Computed values

When Pd3As2Se2 [P-3m1, no. 164] is calculated with r2SCAN meta-GGA, the density is 7.96 g/cm³, the energy above competing phases is 92 meV/atom, the cohesive energy is 3.59 eV/atom and the states at Fermi level is 0.48 per eV per atom.
When F on a 3-fold site in a 3.2 nm HfO2 film over a 1.3 nm SiO2 interfacial layer with a +0.2 V dipole layer is calculated with VASP (PBEsol, Makov-Payne), the binding energy is 0.000 eV, the log10 of the threshold drift in mV is -0.869, the log10 of the gate leakage in A/cm² is -4.01 and the log10 of the telegraph noise in µV is 2.29.
When Ta3Mo2C4 [R-3m] is calculated with r2SCAN+rVV10, the magnetic moment is 0.00 μB per atom.
When the silicon dimer with bridging oxygen, capped with hydrogen on the left and PH2 on the right is calculated with Quantum ESPRESSO (PBE, equivalent core), the O 1s shift is -0.85 eV, the Si 2p shift of the left atom is 1.08 eV and the Si 2p shift of the right atom is 1.23 eV.
When KAlGe [P4/nmm, no. 129] is calculated with r2SCAN meta-GGA, the magnetic moment is 0.00 μB per atom.
We ran r2SCAN+rVV10, against HSE06's band edges on P_{S} in ordered Al2Te1.5S1.5 [Cm, no. 8] and found that its defect's donor level, below the conduction-band bottom is 3.14 eV, its dopant's acceptor level above the valence-band top is 0.84 eV and its defect's deepest level, from the nearer band edge is 0.84 eV.
We ran HSE06, with the vacuum from r2SCAN+rVV10 on the (01-1) surface plane of HgNbO3 [P-1, no. 2] and found that its ionisation energy by HSE06 is 8.51 eV and its electron affinity by HSE06 at the most stable face is 5.12 eV.
When the (110) surface plane of NaLi2Au2 [P4/mbm, no. 127] is calculated with PET-MAD (on structures that it relaxed, not DFT), the barrier to splitting gaseous NH3 by a learned potential, which relaxed the structures is 0.68 eV and the barrier to splitting adsorbed NH3 by a learned potential, which relaxed the structures is 1.22 eV.
We ran HSE06 hybrid DFT on Tl2TiTeO6 [R3, no. 146] and found that its theoretical least direct gap is 2.10 eV.
When Si: the Si(001) surface with 1 B and 2 Ga added, structure 4a79f5 is calculated with our DFT code (PBEsol), the energy from the start is -0.03 eV.
We ran r2SCAN+rVV10 on RbKZrO3 [Cc, no. 9] and found that its magnetic moment is 0.00 μB per atom.
We ran VASP (PBEsol with hybrid band edges) on ZnSe, doped with 10^15.87 cm⁻³ N, grown at 1000 °C with anion share 1 and found that its log10 of the holes per cm³ is 15.39, its log10 of the solubility per cm³ is 13.37 and its supersaturation is 0.517 eV.
When the (0001) surface of Cs2Pd4In3 [P-3m1] is calculated with r2SCAN+rVV10, the work function is 2.13 eV.
We ran r2SCAN meta-GGA on Nb3Os2CuSn3 [Imm2] and found that its formation energy is -0.17 eV per atom.
We ran r2SCAN meta-GGA on cubic perovskite BaMoO3 [Pm-3m] and found that its density is 7.01 g/cm³, its energy above competing phases is -33 meV/atom, its cohesive energy is 5.88 eV/atom and its states at Fermi level is 0.31 per eV per atom. Experimentally, it has a density of 7.079 g/cm³ (perovskite type, X-ray cell volume).
We ran VASP (PBE) on the NV defect (q = −1) in 3C-SiC with one Ge atom in a back position and strain components of −2%, +2% and −2% and found that its zero-field splitting D is 1598 MHz and its rhombic splitting E is 151 MHz.
We ran r2SCAN+rVV10 on Cs3Ho2Cl9 [R-3c, no. 167] and found that its volume is 30.9 Å³ per atom.
When TiC/HfO2 (2.8 nm)/SiO2 (0.6 nm) gate stack with 3 vacancies in the oxygen plane and 4 in the contact plane is calculated with VASP (PBE), the threshold voltage is 0.852 V, the log10 of the gate leakage is -13.2 A/cm², the channel charge is 0.0016 10¹²/cm² and the effective work function is 5.07 eV.
When ZnTe with 10^16.9 arsenic dopant atoms per cubic centimetre, synthesized at 700 °C with the anion share set to 0.5 is calculated with our DFT code (r2SCAN) (remark: an upper limit), the log10 of the compensating charge per cm³ is 12.
When germanium containing 10^20.7 gallium atoms per cm³, grown in a 10^−2.5 bar hydrogen atmosphere at 900 °C and then heat-treated at 400 °C is calculated with VASP (PBEsol), the log10 of the holes per cm³ is 20.70, the acceptor level is 0.00790 eV and the log10 of the solubility per cm³ is 20.96.
We ran r2SCAN meta-GGA on La6Ni8H [C2, no. 5] (no spin) and found that its volume is 20.4 Å³ per atom.
When TlSbF8 [P-1, no. 2] is calculated with optB86b-vdW, the magnetic moment is 0.00 μB per atom.
We ran r2SCAN+rVV10 on molybdenum trioxide [Ima2, no. 46] and found that its volume is 13.4 Å³ per atom. Measurements on MoO3 (Pnma) find a volume of 12.69 Å³/atom (diffraction).
We ran Quantum ESPRESSO (PBE, charged gate) on Br|Si2|H at −2.5% strain with 25×10¹² electrons per cm² and found that its Stark shift of the gap is 25 meV.